crystal, symmetry, method, result, lab value
CaGaAlO4, No. 1, HSE06, computed minimum direct energy gap 5.45 eV; density 3.55 g/cm³, -
CaZn2O3, No. 36, HSE06, computed minimum direct energy gap 3.46 eV; density 4.51 g/cm³; formation energy ΔEcp relative to the most competing phases 35 meV per atom, -
Th2COF2, No. 160, HSE06, computed minimum direct energy gap 3.26 eV; density 9.16 g/cm³; formation energy ΔEcp relative to the most competing phases -20 meV per atom, -
AgRh(CO3)2, R-3, HSE06, computed minimum direct energy gap 3.57 eV, -
KSeO2F, No. 7, r²SCANh, computed minimum direct energy gap 3.98 eV; density 3.23 g/cm³, -
Zn3WO6, No. 148, HSE06, computed minimum direct energy gap 4.10 eV; computed band gap including spin-orbit coupling 3.92 eV; density 7.10 g/cm³; formation energy ΔEcp relative to the most competing phases 99 meV per atom, -
LiRhTiO4, No. 74, HSE06, computed minimum direct energy gap 2.73 eV, -
Cs2BaSiO4, No. 11, r²SCAN, computed minimum direct energy gap 4.44 eV, -
Ti2O3F2, No. 8, HSE06, computed minimum direct energy gap 3.67 eV, -
Mn2Ga2S5, No. 164, HSE06, computed minimum direct energy gap 1.79 eV, "smallest direct gap 1.92 eV (powder, diffuse reflectance)"
LiRaF3, No. 221, HSE06, computed minimum direct energy gap 9.09 eV; density 7.05 g/cm³; formation energy ΔEcp relative to the most competing phases 11 meV per atom, -
MgTi2O2(PO4)2, No. 14, HSE06, computed minimum direct energy gap 5.18 eV, "band gap 3.37 eV (powder, diffuse reflectance)"
matlockite-type BaIF, No. 129, HSE06, computed minimum direct energy gap 5.06 eV; density 5.27 g/cm³; formation energy ΔEcp relative to the most competing phases -40 meV per atom, BaIF (P4/nmm): density 5.45 g/cm³ (Eu-doped)
CsLuO2, No. 15, r²SCAN, computed minimum direct energy gap 2.83 eV, -
KBiTeS, No. 160, HSE06, computed minimum direct energy gap 2.06 eV, -
Sb2SeS2, R3m, HSE06, computed minimum direct energy gap 0.66 eV, "Sb2SeS2 (alloy, Pnma): band gap 1.42 eV (film, optical transmission)"
LiLa2SbO6, P21/c, r²SCAN, computed minimum direct energy gap 5.19 eV, -
CaCuP, No. 194, HSE06, computed minimum direct energy gap 1.37 eV, -
NaMgH3, Pnma, HSE06, computed minimum direct energy gap 4.58 eV, -
Ba3GeN3H, No. 160, HSE06, computed minimum direct energy gap 1.46 eV; density 5.17 g/cm³, -
orthorhombic BaCeO3, No. 62, HSE06, computed minimum direct energy gap 4.13 eV, band gap 3.2 eV (perovskite)
K2NaBF6, No. 225, HSE06, computed minimum direct energy gap 9.20 eV; density 3.10 g/cm³, -
Li2ZnGeO4, No. 31, HSE06, computed minimum direct energy gap 5.04 eV, -
MgSeS, No. 31, HSE06, computed minimum direct energy gap 2.18 eV, -
NaTiO(PO4), Cc, HSE06, computed minimum direct energy gap 4.91 eV, -
WSeBr4, P-1, HSE06, computed minimum direct energy gap 2.07 eV, -
LiAuI4, No. 14, HSE06, computed minimum direct energy gap 1.34 eV, -
Ba2HfS4, I4/mmm, HSE06, computed minimum direct energy gap 1.81 eV; density 5.01 g/cm³; formation energy ΔEcp relative to the most competing phases 2 meV per atom, -
Hg3Ga2S2Br4, C2/m, HSE06, computed minimum direct energy gap 3.23 eV, -
NaCa2ReO6, No. 148, HSE06, computed minimum direct energy gap 3.88 eV, -
beta-CuAlCl4, -, HSE06, computed minimum direct energy gap 4.61 eV, "CuAlCl4 (P-42c): optical gap 4.39 eV (powder, diffuse reflectance)"
RbCaBr3, No. 62, HSE06, computed minimum direct energy gap 5.87 eV, -